[r2SCAN+U] Ca2Fe2O5 (space group Cmce): calculated minimum direct energy gap = 2.82 eV
[DFT-r2SCAN] CaIrZn2 (space group Cmcm): volume = 19 Å³ per atom
[DFT-r2SCAN] orthorhombic calcium ferrate(IV) (remark: the magnetic order is undecided): largest atomic magnetic moment = 3.45 μ_B, magnetic polarization J = 0.00 T, magnitude of the spin polarization at the Fermi level = 0.0 %, magnetic energy difference ΔE = E_other − EFM (lowest-energy other order) = -2.1 meV per magnetic atom [experiment: ordered moment = 3.5 μB (for Fe, the larger of two Fe moments, in a spiral model, at 15 K, by neutron diffraction, on a powder)]
[DFT-r2SCAN] RbMn2AsTe (space group I4mm): theoretical density = 4.73 g/cm^3, E_coh per atom = 3.25 eV/atom
[r2SCAN+rVV10] In2SnTe4 (space group I422): theoretical density = 6.10 g/cm^3, energy relative to competing phases = 77 meV per atom, E_coh per atom = 2.98 eV/atom
[r2SCAN+U+rVV10] RbVO2 (space group I-42d): net magnetic moment μ = 0.5 μB/atom
[DFT-PBE] CeMnGe (space group P4/nmm): theoretical density = 7.22 g/cm^3, energy relative to competing phases = 50 meV per atom, E_coh per atom = 4.43 eV/atom, total DOS at the Fermi energy = 2.44 per eV per atom
[r2SCAN+rVV10] technetium tetrachloride (TcCl4) (space group P2/c): largest atomic magnetic moment = 1.86 μ_B, magnetic polarization J = 0.00 T, magnetic energy difference ΔE = E_other − EFM (lowest-energy other order) = -14 meV per magnetic atom
[DFT-r2SCAN] diruthenium phosphide (Ru2P) (space group Fm-3m): bulk modulus B0 = 265 GPa
[GW (G0W0 from r2SCAN)] KCaBi (space group P4/nmm), start: r²SCAN: calculated Eg = 1.9 eV
[DFT-PBE] KNaTe (space group Pnma): net magnetic moment μ = 0.0 μB/atom
[DFT-r2SCAN] MnScZrF9 (space group P3m1): formation energy per atom = -3.8 eV/atom
[DFT-HSE06] La6Sb4Te7 (space group Pmm2): calculated Eg = 0.4 eV
[DFT-r2SCAN] YIrSi (space group Pnma): theoretical density = 9.56 g/cm^3, energy relative to competing phases = -23 meV per atom, E_coh per atom = 6.45 eV/atom, total DOS at the Fermi energy = 0.33 per eV per atom
[diffusion Monte Carlo on cohesion (with LDA's fixed nodes)] rocksalt magnesium selenide: E_coh (DMC) = 3.53 eV/atom [experiment: MgSe (phase not stated): cohesive energy = 662 kJ/mol (heats of formation)]
[DFT-PBE] FeIr3Ga2 (space group P-3m1): net magnetic moment μ = 0.7 μB/atom
[r2SCAN+rVV10] Cs2SrICl3 (space group Pnma): theoretical density = 3.41 g/cm^3, energy relative to competing phases = 41 meV per atom, E_coh per atom = 3.68 eV/atom
[DFT-r2SCAN] HfVSi(001) slab (space group I4/mmm): surface energy γ = 2.1 J m-2
[DFT-HSE06] TlAu3Se2 (space group P-3m1): calculated Eg = 1.2 eV
[DFT-PBE] Ir5Cu4Zn (space group P4/n): net magnetic moment μ = 0.0 μB/atom
[DFT-PBE] AgFe2VO6 (space group Fdd2): volume = 17 Å³ per atom
[DFT-r2SCAN] LiRuF4 (space group P21/c) (remark: the magnetic order is undecided): largest atomic magnetic moment = 0.63 μ_B, magnetic polarization J = 0.17 T, magnetic energy difference ΔE = E_other − EFM (lowest-energy other order) = 0.0 meV per magnetic atom
[DFT-r2SCAN] copper manganite (CuMn2O4) (space group Imma): calculated Eg = 0.6 eV
[DFT-HSE06] cesium nonachlorodibismuthate (Cs3Bi2Cl9) (space group P-3m1): calculated Eg = 3.8 eV [experiment: Cs3Bi2Cl9 (Pnma): optical gap = 3.28 eV (spectroscopic ellipsometry)]